Computed values

We ran DFT-HSE06 on tetragonal Ru2Si3 and found that its total magnetic moment per atom is 0.00 Bohr magnetons per atom.
When ScWO4 (Cmmm) is calculated with r²SCAN+U, the volume per atom is 11.7 Å3/atom.
When wurtzite CdS (P6_3mc, No. 186) is calculated with DFT-r2SCAN, the calculated E_gap is 1.63 eV. Experimentally, it has a band gap of 2.42 eV (hexagonal).
When LiLa2FeO6 (0001) (R-3, No. 148) is calculated with DFT-r2SCAN, the specific surface energy is 1.03 J m-2.
We ran DFT-r2SCAN on Sr2PtH6 (I4/mmm, No. 139) and found that its first-stage gravimetric H2 release capacity is 0.89 %.
We ran r²SCAN+rVV10 on Ag3Hg2In3Te8 (P-4, No. 81) and found that its enthalpy of formation is -0.28 eV per atom.
We ran DFT-r2SCAN on Ti5Ga3 (P63/mcm) (no spin) and found that its volume per atom is 16.4 Å3/atom. As measured, Ti5Ga3 (P63/mcm) has a volume of 16.55 Å³/atom (diffraction).
When vacancy-ordered double perovskite Cs2WCl6 (Fm-3m) is calculated with DFT-r2SCAN, the bulk modulus B_0 is 12 GPa.